Within optPBE-vdW, TiP-type ZrAs (pressurized to 2.5 GPa) is found to have a volume of 20.5 Å³/atom. Experimentally, ZrAs (P63/mmc) at ambient pressure has a volume of 20.16 Å³/atom (diffraction).
Within SCAN, LiSrP (P4/nmm) (remark: doubtful: it includes the strain energy of another functional's geometry) is found to have a formation energy of -1.14 eV/atom.
Within HSEsol, Ti3Pt2Ga (P4/mmm) is found to have a volume of 14.9 Å³/atom.
Within HSE03, CoAlSi (P21/m) (remark: without LO-TO splitting) is found to have a highest zone-center phonon of 459 cm-1.
RbKSSe (P3m1) was studied in HSE06, where its highest zone-centre vibration of the computed cell equals 373.9 cm⁻¹.
MgScAgNi (F-43m) (same cell size and shape as MgScPdNi) was studied in PBEsol, where its density of states within about 0.2 eV of the Fermi level equals 0.646 states/eV per atom, its mean Fermi velocity equals 5.492 10⁵ m/s, its largest spin moment on one atom equals 0.000 μB, its Drude plasma energy (mean over directions) equals 5.890 eV and its resistivity times mean free path, ρλ (mean over directions) equals 8.553 10⁻¹⁶ Ω m².
CuAgIn2Se2Te2 (P1) (+2.25% shear strain between [010] and [100]) was studied in MACE-MPA-0 (machine-learned potential), where its energy relative to the unstrained cell equals 1.028 meV/atom and its shear stress equals 0.487 GPa.
BaSrPH (P6_3mc) was studied in HISS, where its computed smallest direct gap equals 2.889 eV.
MgGaAlSeS2Te (P1) ((001) in-plane biaxial strain of -1.6%) was studied in PBEsol (remark: without LO-TO splitting), where its highest zone-center phonon equals 425 cm-1.
Within HSE06, Cd3ZnS3Te (Pm) ((010) in-plane biaxial strain of -1%) is found to have a lattice constant a of 6.776 Å, a lattice constant b of 4.265 Å, a lattice constant c of 7.196 Å, a density of 5.001 g/cm³, a mean distance to the nearest neighbour of 2.479 Å and a shortest distance from S to its first shell of neighbours of 2.329 Å.
Within mBEEF, ordered Sr0.25Ba0.75S (P4/mmm) is found to have a formation energy of -2.41 eV/atom.
ordered Mg0.2Cd0.8S (I-4) was studied in r²SCAN, where its hole mass (harmonic mean over directions) equals 0.445 m_e.